Calculations on Ca2SnF8 [C2/m] with r2SCAN meta-GGA yield a lattice constant a of 9.646 Å, a lattice constant b of 7.324 Å, a lattice constant c of 4.542 Å, a density of 3.831 g/cm³, a mean distance to the nearest neighbour of 2.065 Å and a β of the conventional cell of 108.6 °. With r2SCAN meta-GGA, we obtain for Ga4AlP4As [Imm2] ((010)-plane biaxial strain: +1.6%) a lattice constant a of 3.952 Å, a lattice constant b of 3.860 Å, a lattice constant c of 27.92 Å, a density of 3.936 g/cm³, a mean distance to the nearest neighbour of 2.388 Å and a shortest distance from Ga to its first shell of neighbours of 2.378 Å. Calculations on TaSe2H [Cm] with HSE06+D3 yield a lattice constant a of 3.398 Å, a lattice constant c of 20.26 Å, a density of 8.361 g/cm³, a mean distance to the nearest neighbour of 2.291 Å and a mean distance from Ta to its 3 nearest neighbours of 1.962 Å. With r2SCAN meta-GGA, we obtain for Si5C [Cm] a lattice constant a of 6.233 Å, a lattice constant b of 3.597 Å, a lattice constant c of 8.976 Å, a density of 2.515 g/cm³, a mean distance to the nearest neighbour of 2.130 Å and a mean distance from C to its 4 nearest neighbours of 2.092 Å. With GGA-PBEsol, we obtain for intermetallic CoPtNi [Imm2] a lattice constant a of 2.617 Å, a lattice constant b of 3.579 Å, a lattice constant c of 7.762 Å, a density of 14.28 g/cm³ and a mean distance to the nearest neighbour of 2.533 Å. With r2SCAN meta-GGA, we obtain for titanium mercury bromide (Ti2HgBr4) [C2/m] a lattice constant a of 19.46 Å, a lattice constant b of 3.423 Å, a lattice constant c of 6.200 Å, a density of 4.956 g/cm³, a mean distance to the nearest neighbour of 2.714 Å and a β of the conventional cell of 91.70 °. Calculations on In5P4As [I-4] with r2SCAN meta-GGA yield a lattice constant a of 9.401 Å, a lattice constant c of 5.946 Å, a density of 4.884 g/cm³ and a mean distance to the nearest neighbour of 2.566 Å. Measurements on Sb2Se3 (Pnma) find a = 11.781, b = 3.977, c = 11.631 Å (powder X-ray diffraction, on the paper's own axes). Measurements on unstrained Sb2Se3 (orthorhombic, Pnma) find a density of 5.84 g/cm³. With HSE06+D3, we obtain for orthorhombic Sb2Se3 [Pnma] (-3% biaxial strain in the (100) plane) a lattice constant a of 12.57 Å, a lattice constant b of 3.844 Å, a lattice constant c of 11.20 Å, a density of 5.896 g/cm³, a mean distance to the nearest neighbour of 2.628 Å and a shortest distance from Se to its first shell of neighbours of 2.588 Å. In the lab, EuPo (Fm-3m) shows a = 6.72 Å (NaCl type, 298 K). With GGA-PBEsol, we obtain for EuPo [Fm-3m] a lattice constant a of 6.565 Å, a density of 8.475 g/cm³, a mean distance to the nearest neighbour of 3.282 Å and a mean distance from Eu to its 6 nearest neighbours of 3.282 Å. In the lab, unstrained WO3 (rhombic, Pbcn) shows a density of 7.16 g/cm³. Calculations on WO3 [Pbcn] (+0.5% uniaxial strain along [100]) with HSE06 hybrid DFT yield a lattice constant a of 7.607 Å, a lattice constant b of 7.710 Å, a lattice constant c of 7.527 Å, a density of 6.977 g/cm³, a mean distance to the nearest neighbour of 1.775 Å and a shortest distance from W to its first shell of neighbours of 1.760 Å. With r2SCAN meta-GGA, we obtain for Sc2FeCuCo4C2 [I4/mmm] a lattice constant a of 5.336 Å, a lattice constant c of 7.751 Å, a density of 7.058 g/cm³, a mean distance to the nearest neighbour of 2.053 Å, a shortest distance from Sc to its first shell of neighbours of 2.668 Å and a longest distance from Sc to its first shell of neighbours of 2.705 Å. In the lab, SnS (Pnma) shows a = 4.329 Å (orthorhombic, a, setting, XRD, on the paper's own axes) and a density of 5.22 g/cm³ (orthorhombic, 298 K). With HSE06 hybrid DFT, we obtain for alpha-SnS [Pnma] a lattice constant a of 11.40 Å, a lattice constant b of 3.966 Å, a lattice constant c of 4.483 Å, a density of 4.941 g/cm³, a mean distance to the nearest neighbour of 2.622 Å and a shortest distance from Sn to its first shell of neighbours of 2.622 Å. With r2SCAN meta-GGA, we obtain for InAlPAs [R3m] ((0001)-plane biaxial strain: -1%) a lattice constant a of 4.055 Å, a lattice constant c of 20.13 Å, a density of 4.306 g/cm³, a mean distance to the nearest neighbour of 2.424 Å, a shortest distance from In to its first shell of neighbours of 2.518 Å and a longest distance from In to its first shell of neighbours of 2.637 Å. Calculations on intermetallic TaW5 [Cmmm] with r2SCAN meta-GGA yield a lattice constant a of 4.504 Å, a lattice constant b of 9.573 Å, a lattice constant c of 4.504 Å, a density of 18.81 g/cm³, a mean distance to the nearest neighbour of 2.749 Å and a shortest distance from W to its first shell of neighbours of 2.737 Å. Experimentally, unstrained Sb2O3 (valentinite, Pccn) has a density of 5.7 g/cm³. Calculations on Sb2O3 [P21/c] ((010)-plane biaxial strain: -2.4%) with rVV10 yield a lattice constant a of 5.540 Å, a lattice constant b of 8.881 Å, a lattice constant c of 7.404 Å, a density of 5.835 g/cm³, a mean distance to the nearest neighbour of 2.050 Å and a shortest distance from O to its first shell of neighbours of 2.037 Å. In the lab, GaNbO4 (C2/m) shows a = 12.66, b = 3.792, c = 6.615 Å (diffraction, on the paper's own axes). With r2SCAN meta-GGA, we obtain for gallium niobium oxide (GaNbO4) [C2/m] a lattice constant a of 12.49 Å, a lattice constant b of 3.795 Å, a lattice constant c of 6.621 Å, a density of 5.040 g/cm³, a mean distance to the nearest neighbour of 1.883 Å and a β of the conventional cell of 107.9 °.